Formula & Space group & Method & Mean atomic volume [Å3/atom] & experiment \\
\hline
InGaAsSb & R3m & r2SCAN & 28.9 & - \\
Al$_{6}$Sb$_{4}$AsP & C222 & MACE-MPA-0+D3(BJ) (machine-learned potential) & 26.1 & - \\
CuS2 & Pnnm & PET-OMAD-S (machine-learned potential) & 15.8 & CuS2 (P21): volume = 15.46 Å³/atom (293 K, diffraction) \\
YScAlN$_{3}$ & P3m1 & PBEsol & 11.2 & - \\
Sc$_{2}$InN$_{3}$ & I4/mmm & PET-MAD-S 1.6+D3(BJ) (machine-learned potential) & 11.6 & - \\
V$_{5}$B$_{2}$Pb & I4/mcm & PET-OMAD-S (machine-learned potential) & 12.7 & - \\
AgAl$_{3}$ & R-3m & EAM (force field) & 16.6 & - \\
Ga2AlN3 & Pm & PET-OMat-S (machine-learned potential) & 11.4 & - \\
Ga$_{2}$AlAs$_{2}$N & Pm & PBEsol & 18.0 & - \\
ordered Cd$_{0.5}$Hg$_{0.5}$Se & P3m1 & PBEsol & 28.6 & - \\
HfTiSi4 & Amm2 & SevenNet-l3i5 (machine-learned potential) & 15.3 & - \\
WTaGeSi$_{3}$ & P4mm & PBEsol & 14.3 & - \\
scheelite-type LuVO4 & I41/a & MACE-MPA-0+D3(BJ) (machine-learned potential) & 11.5 & LuVO4 (I41/amd): volume = 12.80 Å³/atom (298 K, diffraction) \\
ordered Si$_{0.5}$Ge$_{0.5}$O$_{2}$ & P2$_{1}$ & PET-OMAD-S (machine-learned potential) & 15.7 & - \\
Na$_{2}$Li$_{4}$CdCl$_{8}$ & I4/mmm & SevenNet-0+D3(BJ) (machine-learned potential) & 19.6 & - \\
B2 CoFe & - & EAM (force field) & 11.4 & volume = 11.66 Å³/atom (diffraction) \\
PbZnO$_{2}$ & P4mm & rVV10 & 16.6 & - \\
CsPbI2Br perovskite & P4/mmm & r2SCAN & 48.0 & CsPbI2Br (P21/m): volume = 48.16 Å³/atom (295 K, diffraction) \\
ordered Mg$_{0.5}$Zn$_{0.5}$Te & R3m & PET-OMat-S (machine-learned potential) & 32.0 & - \\
AgAl$_{5}$ & C2/m & PBEsol & 16.3 & - \\
CsRbTl$_{2}$Cl$_{6}$ & F-43m & PET-OMat-S (machine-learned potential) & 36.0 & - \\
Zr$_{3}$WCoRuSi$_{3}$ & Pm & PBE & 15.9 & - \\
SrCaAsBr & P4/mmm & PET-OMAD-S+D3(BJ) (machine-learned potential) & 27.0 & - \\
Si$_{2}$GeP$_{4}$ & P2$_{1}$/m & PET-OMAD-S (machine-learned potential) & 21.7 & - \\